| compound | space group | case | expt. | functional | remark | theoretical minimum vertical band gap [eV] |
|---|---|---|---|---|---|---|
| WS2 (tungsten(IV) sulfide) | P63/mmc | (0001) biaxial strain, ε = +1% | WS2 (P63/mmc): smallest direct gap 1.97 eV (roughly, as the A exciton's energy, at an unstated temperature, by spectroscopic ellipsometry, on exfoliated multilayer flakes) | GFN1-xTB (tight binding) | - | 1.986 |
| 6H-carborundum | P63mc | initial structure: P63mc, variant 1 | SiC (3C, F-43m): smallest direct gap 6.0 eV (298 K) | revPBE | - | 3.131 |
| ordered Ge0.5Sn0.5S0.75Se0.25 | Pm | - | - | PBE0 | doubtful: the step to a band edge, which was taken from another method's bands, may not hold here | 1.046 |
| rutile germanium(IV) oxide | - | (001) biaxial strain, ε = -1.5% | unstrained GeO2 (rutile, P42/mnm): band gap 4.68 eV | HSE06@PBE | - | 3.106 |